NaLiTaNbO6 in R3 by DFT (PBEsol) -> volume 11.3 Å³/atom
alpha-cristobalite GeO2(001) surface, 7.3 Å film by HSE03 -> ionization energy 9.16 eV
ordered Ta0.25Nb0.75NO in No. 8 by DFT (PBEsol) -> density 5.999 g/cm³, mean distance to the nearest neighbour 1.938 Å, lattice constant a 13.02 Å, lattice constant b 3.852 Å, lattice constant c 6.718 Å, β of the conventional cell 107.7 °
ordered Hf0.5Zr0.5O2(010) surface in No. 7, 10.5 Å film by PBE0@PBE -> ionization energy 8.82 eV
alpha-Al(110) surface, 7.1 Å film by DFT (PBEsol) -> work function 4.02 eV; vs experimental value: work function = 4.28 eV (fcc, (110) face)
β-Ge3N4 in No. 176, neutral hydrogen interstitial defect (H_i), 28-atom cell, N-rich by DFT (PBE) -> defect formation energy 1.73 eV
hexagonal CuS by r2SCAN meta-GGA -> lattice constant a 3.773 Å, lattice constant c 16.34 Å; vs experimental value: a = 3.792, c = 16.342 Å (295 K, diffraction)
HfZrN2 in P4/mmm, (110) surface, 9.1 Å film by DFT-LDA (remark: doubtful: it includes the strain energy of another functional's geometry) -> surface energy 1.92 J/m2
ordered HgSe0.25Te0.75 in No. 160, neutral mercury interstitial (Hg_i), 32-atom cell, from the pure elements by DFT-LDA -> defect formation energy 1.20 eV
3C-SiC in F-43m by SCAN -> volume 10.4 Å³/atom; vs experimental value: volume = 10.35 Å³/atom (diffraction)
ordered Si0.75Ge0.25O2 in No. 5 by MACE-MPA-0+D3(BJ) (machine-learned potential) -> energy of mixing from SiO2 and GeO2 in the P41212 structure 4.216 meV/atom
EuY2Se4 in I-42d, neutral Eu vacancy, 28-atom cell, from the pure elements by DFT (PBE) -> defect formation energy 4.06 eV